DFT results

compound, space group, case, experimental value, functional, remark, result
triclinic AlBrI2, #2, -, -, r2SCAN+D3(BJ), -, formation energy -1.15 eV per atom
monoclinic TaV2S3Se3, #8, -, -, rev-vdW-DF2, -, volume 19.3 Å³ per atom
tetragonal intermetallic Fe2PtCoNi4, #123, -, -, MACE-MPA-0 (machine-learned potential), -, volume 11.9 Å³ per atom
Sn2Te3, R-3m, "+3% biaxial strain in the (0001) plane, other dimensions held", -, rVV10, -, mean distance to the nearest neighbour 3.081 Å; shortest distance from Sn to its first shell of neighbours 3.034 Å; longest distance from Sn to its first shell of neighbours 3.524 Å
Zn3HgSe4, Cm, -, -, r²SCAN, -, formation energy -0.67 eV per atom
trigonal intermetallic TaNb2MoCo8, #156, -, -, PBEsol, -, lattice constant a 4.684 Å; lattice constant c 7.627 Å; density 10.71 g/cm³; mean distance to the nearest neighbour 2.455 Å; shortest distance from Mo to its first shell of neighbours 2.735 Å; longest distance from Mo to its first shell of neighbours 2.855 Å
monoclinic intermetallic Cr3Mg4Al4, #8, on the lattice of Cr3Al4In4, -, BEEF-vdW, -, magnetic moment 0.93 μB per atom
orthorhombic lanthanum gold oxide LaAuO2, #58, +1% biaxial strain in the (010) plane, -, HSE06, doubtful, hole mass (harmonic mean over directions) 0.715 m_e
hexagonal CaIrO3 (calcium iridate), #182, +0.5% biaxial strain in the (0001) plane, "unstrained CaIrO3 (post-perovskite, Cmcm): band gap = 0.34 eV (resistivity)", HSE06, -, calculated band gap 0.00 eV
orthorhombic Sc10Sb3P5Te2, #38, -, -, PBEsol, -, formation energy -1.25 eV per atom
monoclinic lead mercury sulfide PbHgS2, #11, -, -, GLLB-SC, -, calculated band gap 1.18 eV
monoclinic zinc tin arsenide Zn2SnAs3, #8, -, -, r²SCAN, -, density of states within about 0.2 eV of the Fermi level 0.399 states/eV per atom